DFT results

When thortveitite (Sc2Si2O7) (C2/m) is calculated with PBE0, the calculated smallest direct gap is 7.369 eV.
When ordered PbS<sub>0.25</sub>Se<sub>0.5</sub>Te<sub>0.25</sub> (P-4m2, #115) is calculated with HSE06 hybrid DFT, the calculated smallest direct gap is 1.013 eV and the hole mass (harmonic mean over directions) is 0.499 m_e.
We ran vdW-DF3-opt2 on Li2 S2 Sr1 (P-3m1, #164) and found that its calculated smallest direct gap is 3.742 eV.
We ran optB88-vdW on Ac1 Na1 Se1 Te1 (R3m, #160) and found that its calculated smallest direct gap is 2.441 eV.
We ran DFT (PBEsol) on Cl6 Ir1 Na1 Rb2 (I4/m, #87) and found that its calculated smallest direct gap is 1.580 eV.
We ran WC on wurtzite boron phosphide (P6<sub>3</sub>mc, #186) (+2% uniaxial strain along [11-20]) and found that its calculated smallest direct gap is 2.470 eV. In experiments on BP (F-43m), the smallest direct gap is 4.25 eV (film, photo- and electroreflectance).
When ordered In<sub>0.25</sub>Al<sub>0.75</sub>As<sub>0.25</sub>P<sub>0.75</sub> (Amm2, #38) is calculated with WC, the calculated smallest direct gap is 1.059 eV.
When Ag2 Br4 I2 Te1 (I4/m, #87) (on the lattice of K2TeBr4I2) is calculated with HSE06 hybrid DFT, the calculated smallest direct gap is 2.638 eV.
We ran EV93 on B1 Cu1 S2 (I-42d, #122) and found that its calculated smallest direct gap is 1.957 eV. In the lab, it shows a band gap of 3.61 eV (powder, UV-Vis diffuse reflectance).
We ran HISS on Al1 Ga5 N3 P3 (P3m1, #156) and found that its calculated smallest direct gap is 0.152 eV.
We ran DD-r2SCANH on ordered Sc<sub>0.25</sub>Al<sub>0.75</sub>N (Amm2, #38) (-0.8% uniaxial strain along [010]) and found that its calculated smallest direct gap is 5.001 eV.
We ran r2SCAN meta-GGA on ordered Sc<sub>0.375</sub>In<sub>0.375</sub>Ga<sub>0.25</sub>N (P2/m, #10) and found that its calculated smallest direct gap is 1.988 eV.
We ran TASK on Al1 As2 B2 P1 (Imm2, #44) (+2.4% uniaxial strain along [010]) and found that its calculated smallest direct gap is 1.923 eV.
We ran HSE06 hybrid DFT on Al6 O12 W1 (R-3, #148) (at 6 GPa) and found that its calculated smallest direct gap is 4.327 eV.
We ran r2SCAN+rVV10 on NaZnAsO4 (I-4) and found that its calculated smallest direct gap is 3.913 eV.
We ran HSEsol on Au1 I7 Pb1 Sn1 (P1, #1) and found that its calculated smallest direct gap is 1.398 eV.
We ran r2SCAN meta-GGA on ordered MgS<sub>0.25</sub>Te<sub>0.75</sub> (Cm, #8) (+2% biaxial strain in the (001) plane) and found that its calculated smallest direct gap is 2.408 eV.
We ran HSE06 hybrid DFT on Al3NPAs (Imm2) and found that its calculated smallest direct gap is 1.224 eV.
We ran HSEsol on Ga5P2Sb3 (I-4m2) (on the lattice of Al5P2Sb3) and found that its calculated smallest direct gap is 0.748 eV. Experiment gives GaP0.40Sb0.60 (alloy, zinc blende, F-43m) a band gap of 1.04 eV (film, 300 K, spectroscopic ellipsometry).
When magnesium nitride (P6<sub>3</sub>/mmc, #194) is calculated with SCAN, the calculated smallest direct gap is 1.943 eV. In the lab, Mg3N2 (Ia-3) shows a band gap of 2.8 eV.
We ran HSE06 hybrid DFT on Be1 Cd1 O2 (I-42d, #122) (+2% uniaxial strain along [100]) and found that its calculated smallest direct gap is 2.963 eV.
We ran GLLB-SC on Ba1 P2 Zn2 (P-3m1, #164) and found that its calculated smallest direct gap is 1.316 eV.
We ran evGW@r2SCAN on As2 Hg1 Na2 Rb2 (R-3m, #166) and found that its calculated smallest direct gap is 1.826 eV.
When Ba1 Ge1 Sr1 (F-43m, #216) (on the lattice of BaSrSi) is calculated with HSE06 hybrid DFT, the calculated smallest direct gap is 0.560 eV.
We ran HSE06 hybrid DFT on Ga1 Lu1 O3 (R32, #155) (on the lattice of ScGaO3) and found that its calculated smallest direct gap is 5.811 eV.
When ordered Cd<sub>0.5</sub>Hg<sub>0.5</sub>S (C2, #5) (-1.2% biaxial strain in the (010) plane) is calculated with r2SCAN meta-GGA, the calculated smallest direct gap is 1.277 eV.
When Nb1 O5 V1 (Pmn2<sub>1</sub>, #31) is calculated with HSE06 hybrid DFT, the calculated smallest direct gap is 3.578 eV.
When Bi1 Cs1 F6 K2 (R3, #146) (at 6 GPa) is calculated with r2SCAN+D3(BJ), the calculated smallest direct gap is 5.418 eV.
When O5 Sc2 Sr3 Te1 (P4/mmm, #123) is calculated with B3PW91, the calculated smallest direct gap is 3.812 eV.
When indium monosulfide (Pnnm, #58) (-1.6% biaxial strain in the (001) plane) is calculated with HSE06 hybrid DFT (remark: doubtful: the result may owe much to the strain of another method's geometry), the calculated smallest direct gap is 2.462 eV. When unstrained InS (orthorhombic, Pnnm) is measured, the smallest direct gap is 2.58 eV (single crystal, 10 K, optical absorption).
When Ca4N2ClI (R-3m) (-1.2% biaxial strain in the (11-20) plane) is calculated with DFT (PBEsol), the calculated smallest direct gap is 2.244 eV.
We ran PBEsol+D3(BJ) on ordered K<sub>0.5</sub>Na<sub>0.5</sub>CaBr<sub>3</sub> (R3, #146) and found that its calculated smallest direct gap is 4.418 eV.